| Formula | Symmetry | Case | Functional | Remark | Mean atomic volume [Å^3/atom] | experiment |
|---|---|---|---|---|---|---|
| YSc$_2$GaN$_4$ | I4/mmm | - | DFT (PBE) | - | 12.1 | - |
| MoSSe | P3m1 | - | PBE+D3(BJ) | - | 18.4 | - |
| Fe4InAlB4 | Cmmm | - | DFT (r2SCAN) | not the ground state | 9.7 | - |
| TaNbS$_2$F$_4$ | P4/mmm | -2% uniaxial strain along [100] | DFT (PBEsol) | - | 18.8 | - |
| K$_2$BaSnO$_4$ | C2/m | +2.4% biaxial strain in the (100) plane | DFT (PBEsol) | - | 17.8 | - |
| TaMo$_3$S$_8$ | Imm2 | +4.5% biaxial strain in the (010) plane | rev-vdW-DF2 | - | 19.5 | - |
| TiPd | Pmma | at 9 GPa | DFT (PBEsol) | - | 14.4 | TiPd (Pm-3m) at ambient pressure: volume = 16.08 Å³/atom (diffraction) |
| LiCuO$_2$ | Cmcm | - | MACE-MPA-0 (machine-learned potential) | - | 11.2 | - |
| 4H-ZnS | - | -1.5% biaxial strain in the (0001) plane | DFT (r2SCAN) | - | 19.1 | unstrained ZnS (4-layer polytype, P63mc): volume = 19.81 Å³/atom (diffraction) |
| Mg$_4$SnGeSi$_2$O$_{12}$ | P1 | - | DFT (PBEsol) | - | 11.9 | - |
| WReS$_4$ | P2$_1$/m | at 2 GPa | rev-vdW-DF2 | - | 17.6 | - |
| NaLiFe2F6 | Amm2 | - | DFT (PBEsol) | - | 10.7 | - |
| NbAs | I4$_1$md | - | DFT (PBEsol) | - | 17.2 | volume = 17.39 Å³/atom (diffraction) |
| Sr$_2$BiNbO$_6$ | P4/mmm | - | DFT (PBEsol) | - | 15.0 | - |
| CaLa2Cu2O6 | I4/mmm | - | DFT (PBEsol) | - | 12.5 | - |
| SiGe | R$\bar{3}$m | - | GFN1-xTB (tight binding) | - | 23.0 | - |